First-principles data

compound; symmetry; experiment; method; volume [Å³ per atom]
KHgSb (potassium mercury antimonide); P6_3/mmc, #194; -; DFT (r2SCAN); 34.6
FeNb2O6 (iron niobium oxide); P1, #1; FeNb2O6 (Pbcn): volume 11.47 Å³/atom (diffraction); r²SCAN+U; 12.4
K2WTcO6; P4/mmm; -; hybrid DFT (HSE06); 12.0
Zr-Ni-Sn compound Zr4Ni5Sn4; R3m, #160; -; DFT-PBE; 18.3